Simulation summary

Calculations on AlSiCN in #156 with hybrid DFT (HSE06) yield a volume of 10.3 Å³ per atom.

Calculations on F_i in moganite-type AlPO4 with the study of a defect (r2SCAN, against HSE06's band edges, with one trapped carrier's self-interaction removed) yield a defect's formation energy in mid-gap, under the growth that favours it of 0.40 eV and an interstitial's formation energy in mid-gap, from its element of -2.27 eV.

With DFT (r2SCAN), we obtain for a (01-1)-oriented Mn3Fe9Rh surface in #1 a surface energy of 2.33 J/m².

Calculations on Cd_Al in CdAl4Sb4S in #160 with the study of a defect (r2SCAN, against HSE06's band edges) yield a defect's formation energy in mid-gap, under the growth that favours it of 0.48 eV.

Calculations on CaLaCoNbO6 in #7 with DFT (r2SCAN) yield a calculated band gap of 1.45 eV.

Calculations on a (101)-oriented MnBe15Sn16P32 surface in #81 with DFT (r2SCAN) yield a surface energy of 1.01 J/m².

Calculations on monoclinic CoGe in #12 (compare: structure) with DFT (LDA) yield a calculated band gap in LDA of 0.00 eV. Experimentally, CoGe (P213) has a band gap of 0 eV (metallic, no gap).

With hybrid DFT (HSE06), we obtain for CaY2O4 in #227 a formation energy of -3.47 eV per atom.

With r2SCAN+rVV10, we obtain for a (110)-oriented Cd8Te7Se surface in #216 a surface energy of 0.38 J/m².

With MS2, we obtain for Ta11V4 in #136 a magnetic moment of 0.00 μB per atom.

Calculations on La24MgAl7O48 in #8 with hybrid DFT (HSE06) yield a formation energy of -3.42 eV per atom.

Calculations on HgCdO2 in #12 with hybrid DFT (HSE06) yield a calculated least direct gap of 1.96 eV.

With DFT (r2SCAN), we obtain for the (110) surface of Cs10SbAsS8Cl4 in Imm2 a surface energy of 0.19 J/m².

With r2SCAN+rVV10, we obtain for the (110) surface of PrSn3 in Pm-3m a work function of 4.03 eV.

Calculations on a (001)-oriented TiWCu surface in #129 with DFT (r2SCAN) yield an adsorption energy of F by r2SCAN of -2.711 eV.

Calculations on Mn2Al in #139 with r2SCAN+rVV10 yield a magnetic moment of 0.00 μB per atom.

Calculations on Mg3ZnTe4 in #121 with r2SCAN+rVV10 yield a bulk modulus of 42 GPa.

With r2SCAN+rVV10, we obtain for a (0001)-oriented LiHoS2 surface in #166 (remark: 4f levels left out) an ionization energy of 4.88 eV.

With r2SCAN+rVV10, we obtain for Fe7Co2 in #164 a density of 8.28 g/cm³, an energy above competing phases of 10 meV/atom, a cohesive energy of 5.05 eV/atom and a states at Fermi level of 0.32 per eV per atom.

With r2SCAN+rVV10, we obtain for a (101)-oriented Na4SeS surface in #123 a semilocal electron affinity of 1.17 eV and a semilocal ionisation energy of 4.14 eV.

With DFT (r2SCAN), we obtain for AgCuP2S2 in #11 a volume of 18.9 Å³ per atom.

With DFT (r2SCAN), we obtain for NiPtSi2 in #11 an elongation of the equilibrium shape of 1.15, a flatness of the equilibrium shape of 1.08, a share of the equilibrium shape on its main form of face of 15.8 %, a mean surface energy of the equilibrium shape of 1.55 J/m², a formation energy of a 5 nm particle of -0.424 eV per atom and a sphericity of the equilibrium shape of 0.95.

With DFT (r2SCAN), we obtain for the (101) surface of CaPt3Si2 in C2/m a surface energy of 1.29 J/m².

With r2SCAN+rVV10, we obtain for Li2Zr6BCl15 in #139 a density of 3.51 g/cm³, an energy above competing phases of -20 meV/atom and a cohesive energy of 4.82 eV/atom.